CsLiAg2Te2 [P-3m1] / DFT-HSE06 / density 5.684 g/cm³ / mean distance to the nearest neighbour 3.028 Å / lattice constant a 4.754 Å / lattice constant c 9.118 Å / mean distance from the Li site to its 12 nearest neighbours 3.151 Å
CdAg2TiS4 [I-4] / DFT-PBEsol / volume 22.4 Å³ per atom
ordered GaTe0.5Se0.5 [P-6m2], ε_[11-20] = -2.4%, uniaxial / HSE06+D3 / theoretical band gap 1.23 eV; vs observed: GaTe0.5Se0.5 (alloy, monoclinic, C2/m): band gap 1.8 eV (nanostructure, photoluminescence)
BiFeB2O6 [R-3] / HISS (remark: not the ground state) / elastic Debye temperature 531.0 K
CeAu2Mg [Fm-3m] / WC / magnetic moment 0.15 μB per atom
Cu2TlAlSe2S2 [P1] / DFT-r2SCAN / volume 21.8 Å³ per atom
Ba2Ir2CoRhB4 [C222] / DFT-HSE06 / density of states within about 0.2 eV of the Fermi level 0.143 states/eV per atom
ordered Sr0.5Ca0.5Se2 [P2/c] / DFT-HSE06 / mean distance from the Se site to its first shell of neighbours 2.413 Å
SrAg2Al [R3m] / DFT-PBEsol (remark: without LO-TO splitting) / highest zone-center phonon 255 cm⁻¹
PbCdSe2 [Pmc21] / PET-OMAD-S (machine-learned potential) / lowest optical phonon at the zone centre (negative if imaginary) 14.34 cm⁻¹
MgAg2TiS4 [I-4] / r2SCAN+D3(BJ)-ATM / lowest optical phonon at the zone centre (negative if imaginary) 31.53 cm⁻¹ / mean electronic relative permittivity 6.661 / long-wavelength refractive index (mean over directions) 2.581
HfNiSi [I4/mmm] / DFT-PBEsol (remark: without LO-TO splitting) / highest zone-center phonon 390 cm⁻¹
CaZn2PCl3 [Pm], lattice parameters set to CaZn2PBr3 values / DFT-PBEsol (remark: without LO-TO splitting) / highest zone-center phonon 370 cm⁻¹
FeNi5 [P4/mmm] / DFT (LDA) (remark: doubtful: it includes the strain energy of another functional's geometry) / formation energy 0.01 eV per atom
PdNiIn2 [P4/mmm] / HISS / theoretical band gap 0.00 eV
Mg2Hg2Zn3Te7 [R3m] / PET-OMat-S (machine-learned potential) / lowest optical phonon at the zone centre (negative if imaginary) 15.07 cm⁻¹
RbMgBi [P4/nmm] / B1WC / theoretical band gap 1.13 eV
CsRbCa2AsSb [P4mm] / QSGW / theoretical smallest direct gap 2.732 eV
Ti4RuPtSi4 [C2/m] / DFT-HSE06 / theoretical band gap 0.00 eV
Hf2NbAl [P4/mmm] / SCAN+rVV10 / volume 18.8 Å³ per atom
Ba2MgAu [Amm2] / DFT-PBEsol / Poisson's ratio (Hill average) 0.327 / longitudinal speed of sound in a polycrystal 2.346 km/s / transverse speed of sound in a polycrystal 1.190 km/s / elastic Debye temperature 120.0 K
Cd2AsI [I-42d], at p = 1 GPa / DFT-r2SCAN / volume 33.1 Å³ per atom
AgSr2Br5 [C2/c] / DFT-r2SCAN (remark: without LO-TO splitting) / highest zone-center phonon 147 cm⁻¹
IrPdCuAl [F-43m] / GAM / elastic constant C44 132.6 GPa / Poisson's ratio (Hill average) 0.279 / longitudinal speed of sound in a polycrystal 5.014 km/s / transverse speed of sound in a polycrystal 2.776 km/s / elastic Debye temperature 383.8 K